DFT results

With GW (G0W0 from HSE06), we obtain for ordered In$_{0.75}$Al$_{0.25}$P (space group Pmm2) a computed smallest direct gap of 1.998 eV. Measurements on In0.75Al0.25P (alloy, P63mc) find a band gap of 2.05 eV (nanostructure, 300 K, cathodoluminescence). With MS-B86bl, we obtain for TaGaO$_4$ (space group F$\bar{4}$3m) a formation energy of -2.29 eV per atom. With PET-OMat-S (machine-learned potential), we obtain for GaRuZr (space group Imma) a formation energy of -0.51 eV per atom. With DFT-PBEsol, we obtain for Ga$_3$In$_3$Sc$_2$N$_8$ (space group P3m1) (remark: without LO-TO splitting) a highest zone-center phonon of 687 cm⁻¹. With hybrid DFT (HSE06), we obtain for AuY$_2$LiO$_2$Te$_2$ (space group P$\bar{4}$m2) (uniaxial [100] strain of +2.4%) a computed band gap of 1.36 eV. With PBEsol0+SOC, we obtain for IrAgK$_2$H$_6$ (space group P$\bar{3}$m1) a bulk modulus of 24 GPa. With DFT-PBEsol, we obtain for AlMgPt$_6$ (space group Fm$\bar{3}$m) a bulk modulus of 234 GPa. Calculations on CrNb$_3$ (space group P4/mmm) with hybrid DFT (HSE06) yield a lowest optical phonon at the zone centre (negative if imaginary) of 121.3 cm⁻¹. Calculations on Cu$_2$MgGeTe$_2$Se$_2$ (space group Fmm2) with DFT (r2SCAN) (remark: doubtful: the gap is so narrow that the bands may be inverted) yield an electron effective mass of 0.08 electron masses. With DFT-PBEsol, we obtain for ZnCdSeTe (space group I2$_1$2$_1$2$_1$) (under 8 GPa) a volume of 24.7 Å³ per atom. Calculations on In$_2$CuAsSe$_2$ (space group I$\bar{4}$m2) with B1WC yield a computed smallest direct gap of 0.261 eV. With MACE-MPA-0 (machine-learned potential), we obtain for Ir3Si (space group P4/mmm) a lowest optical phonon at the zone centre (negative if imaginary) of 63.17 cm⁻¹. Calculations on In3GaP3As (space group Pm) (-1.5% biaxial strain in the (001) plane) with TM yield an energy relative to the unstrained cell of 4.658 meV/atom and a mean in-plane stress, positive in tension of -1.929 GPa. Calculations on Al$_3$InAs$_2$Sb$_2$ (space group R3m) ((0001) biaxial strain, ε = +3%) with hybrid DFT (HSE06) yield a lattice constant a of 4.394 Å, a lattice constant c of 41.21 Å, a density of 4.259 g/cm³, a mean distance to the nearest neighbour of 2.604 Å, a shortest distance from As to its first shell of neighbours of 2.458 Å and a longest distance from As to its first shell of neighbours of 2.676 Å. Calculations on Li$_2$GeSe$_2$Te (space group Imm2) with DFT (r2SCAN) yield a formation energy of -0.82 eV per atom. Calculations on RhLiTe$_2$ (space group P$\bar{3}$m1) with PET-MAD-S 1.6 (machine-learned potential) yield a bulk modulus of 53 GPa. With rVV10, we obtain for ordered WS$_{0.5}$Se$_{1.5}$ (space group P3m1) (remark: doubtful: it relaxed to a cell whose proportions differ from the given one's by over 8%) a highest zone-centre vibration of the computed cell of 392.1 cm⁻¹. Calculations on La$_5$Si (space group Cmmm) with hybrid DFT (HSE06) yield a computed band gap of 0.00 eV. Calculations on LuCaNaH$_6$ (space group P$\bar{6}$) (under 2.5 GPa) with r2SCAN+rVV10 yield a volume of 10.2 Å³ per atom. With DFT-PBEsol, we obtain for AuGaSe2 (space group C2) a mean distance from the Ga site to its 4 nearest neighbours of 2.456 Å. With DFT-PBEsol, we obtain for vacancy-ordered double perovskite Cs$_2$TeCl$_6$ a hole mass (harmonic mean over directions) of 2.099 m_e, a shear modulus (Hill average) of 6.18 GPa, a Young's modulus (Hill average) of 15.63 GPa, an elastic constant C11 of 17.65 GPa, an elastic constant C12 of 7.77 GPa and an elastic constant C44 of 7.18 GPa. Calculations on Al$_4$In$_4$SbAs$_7$ (space group R3m) with PBEsol+D3 (remark: doubtful: it includes the strain energy of another functional's geometry) yield a formation energy of -0.26 eV per atom. Calculations on TlCuSSe (space group I2$_1$2$_1$2$_1$) with PET-MAD-S 1.6 (machine-learned potential) yield a lowest optical phonon at the zone centre (negative if imaginary) of 50.56 cm⁻¹. Calculations on PtLi$_2$Sb (space group F$\bar{4}$3m) with DFT (r2SCAN) yield a volume of 15.7 Å³ per atom.